Simulation summary

With optB88-vdW, we obtain for Cd₂BeSeTe₂ in Imm2, No. 44 a calculated band gap E_g of 0.88 eV.
Calculations on RuFePd₂Sr₂Ge₄ in C222, No. 21 with optB86b-vdW (remark: doubtful) yield a magnetic moment per atom of 0.00 Bohr magnetons per atom.
Calculations on W3VCN in Imm2 with r2SCAN-L yield a mean density of states in a window of roughly ±0.2 eV centred on E_F of 0.400 states/eV per atom.
With r2SCAN, we obtain for HfIn3N4 in Pm-3m (+1.6% biaxial strain in the (110) plane) a mean density of states in a window of roughly ±0.2 eV centred on E_F of 0.266 states/eV per atom, an E_strain of 5.393 meV/atom and an average in-plane stress (tensile positive) of 4.261 GPa.
With LDA, we obtain for ScSbSe3 in P21/m a m_e* of 0.75 mₑ.
Calculations on AlGa₃SbP₂N in Pmm2, No. 25 with HSE06 yield an empirically estimated Vickers hardness of 8.021 GPa, a longitudinal wave velocity of the polycrystalline aggregate of 5.799 km/s, a polycrystalline shear wave velocity of 3.353 km/s and a θ_D^el of 414.8 K.
Calculations on GaCo₃Sc₂ in R-3m, No. 166 (uniaxial strain ε = +0.5% along [1-100]) with PET-OMat-S (machine-learned potential) (remark: without LO-TO splitting) yield a top zone-centre optical mode of 333 cm^-1.
Calculations on Nb₄Zr in C2/m, No. 12 with HSEsol yield a calculated band gap E_g of 0.00 eV.
Calculations on PtK₂Se₂ in Immm, No. 71 (same cell size and shape as K₂PtS₂) with HSE06 yield a calculated minimum direct band gap of 2.722 eV.
With SevenNet-0 (machine-learned potential), we obtain for WRu2Ni in I4/mmm (on the lattice of WCo2Ni) a lowest zone-centre optic mode frequency (negative when imaginary) of 169.7 cm^-1.
With PET-OMat-S+D3(BJ) (machine-learned potential), we obtain for Au₂AgPS₄ in I-42m, No. 121 a formation energy from the elements of -0.09 eV/atom.
Calculations on ZrSc₄ in I4/m, No. 87 with LDA yield a mean atomic volume of 22.1 A^3/atom.
Calculations on ZrHf₂Ba₃O₉ in P-3m1, No. 164 with SevenNet-0 (machine-learned potential) (remark: without LO-TO splitting) yield a top zone-centre optical mode of 759 cm^-1.
Calculations on SnSiO₃ in R-3, No. 148 with r2SCAN-L yield a directionally averaged hole effective mass (harmonic mean) of 0.528 mₑ.
With HSE06, we obtain for Zn₅MgS₂Se₄ in Cm, No. 8 a calculated band gap E_g of 2.74 eV.
Calculations on Fe8B3C in P422 with PBEsol yield a polycrystalline shear wave velocity of 4.275 km/s and a θ_D^el of 692.2 K.
With AM05+SOC, we obtain for MnPt in Pmma a mean density of states in a window of roughly ±0.4 eV centred on E_F of 0.622 states/eV per atom, a largest atomic spin magnetic moment of 3.708 μB and a maximum absolute m_orb over all atomic sites of 0.035 μB. Measurements on MnPt (ordered) find an ordered moment of 4.3 μB (for Mn, neutron diffraction).
Calculations on Ir5Ru3 in P4/mmm with HSE06 (remark: without LO-TO splitting) yield a top zone-centre optical mode of 252 cm^-1.
Calculations on Si₃Sn in C2/m, No. 12 with GFN1-xTB (tight binding) yield a lowest zone-centre optic mode frequency (negative when imaginary) of 32.52 cm^-1.
With PET-MAD-S 1.6 (machine-learned potential), we obtain for CuAuAgSbTe₄ in P222, No. 16 a mean atomic volume of 27.5 A^3/atom.
Calculations on Ga₂Ag₃Dy in P6/mmm, No. 191 with PBEsol+SOC yield a calculated band gap E_g of 0.00 eV.
Calculations on PdRaCl₆ in R-3m, No. 166 with LAK yield a calculated band gap E_g of 0.91 eV.
Calculations on BaKAs in F-43m, No. 216 with PBEsol+D3(BJ) yield a polycrystalline Poisson's ratio ν (Hill average) of 0.313, a longitudinal wave velocity of the polycrystalline aggregate of 3.327 km/s, a polycrystalline shear wave velocity of 1.735 km/s and a θ_D^el of 174.3 K.
Calculations on Li2ZnSnSeTe3 in Cm with HSE06 yield a mean atomic volume of 29.4 A^3/atom.
With rVV10, we obtain for 2H-WS2 in P63/mmc (+3.38% shear strain between [11-20] and [0001]) a lowest zone-centre optic mode frequency (negative when imaginary) of 21.51 cm^-1.
With LDA, we obtain for L12 Fe3Ga in Pm-3m (+2% biaxial strain in the (001) plane) (remark: without LO-TO splitting) a top zone-centre optical mode of 314 cm^-1.
With r2SCAN, we obtain for C40 CrSi2 in P6222 (at 10 GPa) a lowest zone-centre optic mode frequency (negative when imaginary) of 215.2 cm^-1, an average κ_L at 300 K of 35.64 W/(m K), a κ_ph(300 K) perpendicular to the c axis of 32.62 W/(m K), a lattice thermal conductivity parallel to c (300 K) of 41.68 W/(m K) and an orientation-averaged phonon thermal conductivity at 300 K for isotopically pure material of 38.24 W/(m K). Experimentally, CrSi2 (P6222) at ambient pressure has a thermal conductivity of 10.6 W/(m K) (293 K), a thermal conductivity of 10.5 W/(m K) (single crystal, in the basal plane, 300 K, less the electrons' part) and a thermal conductivity of 14.5 W/(m K) (single crystal, along c, 300 K, less the electrons' part).
Calculations on Mg₂SeTe in P4/mmm, No. 123 with HSE06 yield a calculated band gap E_g of 1.41 eV.
Calculations on HfBaSb₂O₈ in P-3m1, No. 164 with PBEsol yield a formation energy from the elements of -2.12 eV/atom.
With PBEsol, we obtain for HfNa₂Cl₄Br₂ in I4/m, No. 87 a lowest zone-centre optic mode frequency (negative when imaginary) of -47.70 cm^-1, a mean electronic dielectric constant ε_∞ of 3.126, a long-wavelength refractive index n_∞ averaged over polarisation directions of 1.768 and a birefringence Δn (n_e − n_o) of 0.077.
Calculations on Sc6AlN7 in Immm with HSE06 yield a unit-cell edge length a of 3.127 Å, a cell parameter along the b axis of 4.460 Å, a cell parameter along the c axis of 21.89 Å, a ρ of 4.295 g cm⁻³, a mean nearest-neighbour distance of 2.192 Å and a smallest first-neighbour distance of nitrogen of 2.124 Å.
With HSE06, we obtain for calcium tungsten oxide in P2/c, No. 13 a calculated band gap E_g of 4.97 eV.